Calculated properties

Ni2O(PO4) in I41/amd by r2SCAN+U → maximum local magnetic moment 1.47 μ_B, volume magnetization μ_0M 0.42 T, Fermi-level spin polarization magnitude 100 %
RbCoCl3 (rubidium cobalt trichloride) in P63/mmc by r2SCAN+U+rVV10 → maximum local magnetic moment 2.66 μ_B, volume magnetization μ_0M 0.00 T, energetic preference for ferromagnetism over the lowest-lying alternative ordering -10 meV per magnetic atom; vs observed: ordered moment = 3.19 μB (for Co, 1.5 K, neutron powder diffraction)
CrWSi4N8 in Pm by r2SCAN → maximum local magnetic moment 0.97 μ_B, volume magnetization μ_0M 0.00 T, energetic preference for ferromagnetism over the lowest-lying alternative ordering -48 meV per magnetic atom
Co2B2O5 (cobalt pyroborate) in P-1 by r2SCAN (remark: the magnetic order is undecided) → maximum local magnetic moment 2.57 μ_B
MnVF6 (manganese vanadium fluoride) in P-1 by r2SCAN+U → maximum local magnetic moment 4.18 μ_B, volume magnetization μ_0M 0.66 T, energetic preference for ferromagnetism over the lowest-lying alternative ordering 0.8 meV per magnetic atom
Cs7Ni2F11 in I4/mmm by PBEsol → maximum local magnetic moment 1.53 μ_B, volume magnetization μ_0M 0.00 T, energetic preference for ferromagnetism over the lowest-lying alternative ordering -155 meV per magnetic atom
Cs2MnAt4 in I-42m by r2SCAN+rVV10 (remark: the magnetic order is undecided) → maximum local magnetic moment 4.49 μ_B, volume magnetization μ_0M 0.17 T, energetic preference for ferromagnetism over the lowest-lying alternative ordering 0.0 meV per magnetic atom
Cs2ZnMnF6 (cesium zinc manganese fluoride) in P4/mmm by r2SCAN+U → maximum local magnetic moment 4.29 μ_B, volume magnetization μ_0M 0.00 T, energetic preference for ferromagnetism over the lowest-lying alternative ordering -9 meV per magnetic atom
CaGdAg2Ge2 (calcium gadolinium silver germanide) in P3m1 by PBE → maximum local magnetic moment 6.97 μ_B, volume magnetization μ_0M 0.00 T, Fermi-level spin polarization magnitude 0.0 %, energetic preference for ferromagnetism over the lowest-lying alternative ordering -1 meV per magnetic atom
Ni10H in P4/m by r2SCAN → maximum local magnetic moment 0.84 μ_B, volume magnetization μ_0M 0.75 T, Fermi-level spin polarization magnitude 78 %, energetic preference for ferromagnetism over the lowest-lying alternative ordering 53 meV per magnetic atom
Li2Fe2(SO4)2F3 in P1 by r2SCAN+U (remark: the magnetic order is undecided) → maximum local magnetic moment 4.03 μ_B, volume magnetization μ_0M 0.05 T, energetic preference for ferromagnetism over the lowest-lying alternative ordering -19 meV per magnetic atom
LiNpO3 (lithium neptunium oxide) in Cmcm by r2SCAN → maximum local magnetic moment 1.78 μ_B, volume magnetization μ_0M 0.00 T